Calculated properties

weissbergite (TlSbS2) by vdW-DF2 (remark: it relaxed far from the starting structure) → volume per atom 32.0 A^3/atom [measured: volume = 26.66 Å³/atom (diffraction)]
hexagonal Bi3(TeO6)(BO3) in P63 by r2SCAN+D3 → volume per atom 13.8 A^3/atom [measured: volume = 13.97 Å³/atom (293 K, diffraction)]
full-Heusler Pd2HfIn by PET-OMATPES (a learned potential that was trained on r2SCAN), at its own relaxed structure and not DFT's → volume per atom 17.5 A^3/atom
orthorhombic Cs2Hg3S4 in Ibam by PBE+D3 → volume per atom 29.4 A^3/atom [measured: volume = 29.19 Å³/atom (293 K, diffraction)]